DFT results

B2 ZnAu (#221)
functional: DFT (PBEsol)
mean atomic volume: 15.3 Å3/atom
observed: volume 15.58 Å³/atom (diffraction)

cubic WO3
functional: PET-MAD-S 1.6 (machine-learned potential)
mean atomic volume: 13.7 Å3/atom
observed: WO3 (P21/c): volume 13.22 Å³/atom (diffraction)